| formula | space group | functional | result | experimental value |
|---|---|---|---|---|
| sodium vanadium oxide NaV₂O₄ | No. 15 | r²SCAN+U | volume 11.9 Å³/atom | volume = 11.58 Å³/atom (293 K, diffraction) |
| niobium aluminum carbide Nb₅Al₂C₃ | No. 166 | optB88-vdW | net moment 0.00 μB/atom | - |